Compound & Space group & System & measured & Method & Remark & Result \\
\hline
orthorhombic MgZr$_{3}$Pt$_{2}$PdAl$_{2}$ & No. 38 & - & - & PBEsol & - & compression modulus 146 GPa \\
Hg2ZnSe3 & P3m1 & - & - & SOGGA & - & cell volume per atom 26.4 Å3/atom \\
monoclinic Co$_{5}$Ir & No. 12 & - & - & MACE-MPA-0 (machine-learned potential) & - & cell volume per atom 11.7 Å3/atom \\
tetragonal HfZr$_{2}$Cu & No. 123 & +1.6% (001) biaxial strain, out-of-plane dimension fixed & - & LDA & - & density of states within about 0.2 eV of the Fermi energy 0.840 states/eV per atom; Fermi-surface average of v$_{F}$ 2.966 10⁵ m/s; strain energy per atom 7.738 meV per atom; mean in-plane normal stress in the tension-positive convention 4.017 GPa \\
BaMgGeSe4 & P4/nbm & - & - & PBEsol & - & static relative permittivity 8.2 \\
trigonal Li$_{2}$PbF$_{6}$ & No. 162 & - & - & PBEsol & without LO-TO splitting & top zone-centre optical mode 495 cm⁻¹ \\
rhombohedral WAl$_{5}$ & No. 155 & +2.4% [1-100] uniaxial strain & - & PET-MAD-S 1.6 (machine-learned potential) & - & cell volume per atom 15.3 Å3/atom \\
VNO2F6 & Cmmm & at 4 GPa & - & DSH & - & calculated smallest direct gap 7.832 eV \\
cubic Rb$_{2}$ZnF$_{6}$ & No. 225 & same cell size and shape as Rb$_{2}$HgF$_{6}$ & - & r²SCAN+SOC & doubtful: a missing or small moment may come from starting with too little spin, or none & density of states within about 0.2 eV of the Fermi energy 1.107 states/eV per atom \\
rhombohedral Sr$_{2}$BiSbO$_{6}$ & No. 148 & at 4 gigapascals & - & EV93 & - & average electronic part of the relative permittivity 4.671; long-wavelength index of refraction (isotropic average) 2.161; optical birefringence (extraordinary minus ordinary) -0.091 \\
trigonal Hf$_{2}$PtS$_{5}$Se & No. 156 & +1% [1-100] uniaxial strain & - & r²SCAN+D3(BJ) & - & mean transverse strain ε$_{trans}$ -0.244 % \\
orthorhombic Ca$_{3}$YLu$_{2}$Ni$_{6}$ & No. 65 & same cell size and shape as Ca$_{3}$YLu$_{2}$Rh$_{6}$ & - & r²SCAN & - & average nearest-neighbor distance 2.838 Å; average Ni-site bond length (14 nearest neighbors) 3.128 Å \\
orthorhombic Ga$_{3}$PAsSb & No. 21 & - & - & PBEsol & without LO-TO splitting & top zone-centre optical mode 335 cm⁻¹ \\
SnSTe & I212121 & -1% uniaxial strain along [100] & - & r²SCAN+D3(BJ)+SOC & - & cell volume per atom 33.4 Å3/atom \\
orthorhombic TaNb$_{2}$Mo$_{3}$ & No. 65 & - & - & HSE06 & - & cell volume per atom 16.5 Å3/atom \\
trigonal Sr$_{3}$Ti$_{2}$GeO$_{9}$ & No. 164 & - & - & r²SCAN & - & E$_{f}$ -3.14 eV atom⁻¹ \\
orthorhombic LuSF & No. 63 & - & LuSF (R-3m): volume = 18.72 Å³/atom (diffraction) & r²SCAN & - & cell volume per atom 16.0 Å3/atom \\
corundum-type V2O3 & R-3c & - & - & HSE06 & - & net magnetization 0.80 μB per atom \\
hexagonal NbAs & No. 187 & - & NbAs (I41md): volume = 17.39 Å³/atom (diffraction) & vdW-DF-cx & - & cell volume per atom 17.5 Å3/atom \\
rhombohedral Cd$_{7}$S$_{2}$Se$_{3}$Te$_{2}$ & No. 160 & - & - & HSE12s & - & calculated band-gap energy 0.83 eV \\
VSi2 & Fddd & on the lattice of TiSi2 & unstrained VSi2 (P6222): band gap = 0 eV (a metal, no gap) & HISS & - & calculated band-gap energy 0.00 eV \\
trigonal HfZrTiO$_{6}$ & No. 156 & - & - & r²SCAN+rVV10 & - & calculated band-gap energy 2.53 eV \\
Al3Ga2Sb2As3 & Cm & +1% biaxial strain in the (001) plane & - & HSE06 & - & calculated band-gap energy 1.51 eV \\
Na2AgBr3 & Immm & - & - & r²SCAN & doubtful & m$_{h}$* (harmonic average over directions) 1.335 m₀ \\
trigonal SrRh$_{2}$Sb$_{2}$ & No. 154 & - & - & r²SCAN & - & cell volume per atom 24.6 Å3/atom \\
monoclinic ordered Ba$_{0.5}$Sr$_{1.5}$MgSbAs & No. 8 & - & - & r²SCAN+SOC & - & cell volume per atom 32.7 Å3/atom \\
FeNiPd7 & Fmm2 & - & - & HSE06 & - & calculated band-gap energy 0.00 eV \\
rhombohedral Hf$_{2}$TiSe$_{6}$ & No. 148 & +3% (0001) biaxial strain, out-of-plane dimension fixed & - & LDA & doubtful: the gap is so narrow that the bands may be crossed or inverted & calculated smallest direct gap 0.449 eV \\
YFe2Ga2C & P4/mmm & - & - & r²SCAN & - & lowest optical phonon frequency at Γ (imaginary shown as negative) 133.9 cm⁻¹ \\
Ti2VWN2 & P4mm & - & - & PBEsol & - & E$_{f}$ -0.64 eV atom⁻¹ \\
tetragonal GdIrSi$_{3}$ & No. 107 & - & - & PET-OMat-S (machine-learned potential) & - & E$_{f}$ -0.80 eV atom⁻¹ \\
tetragonal ZrTaW$_{2}$Ge$_{2}$ & No. 99 & - & - & HSE06 & - & density of states within about 0.2 eV of the Fermi energy 0.492 states/eV per atom \\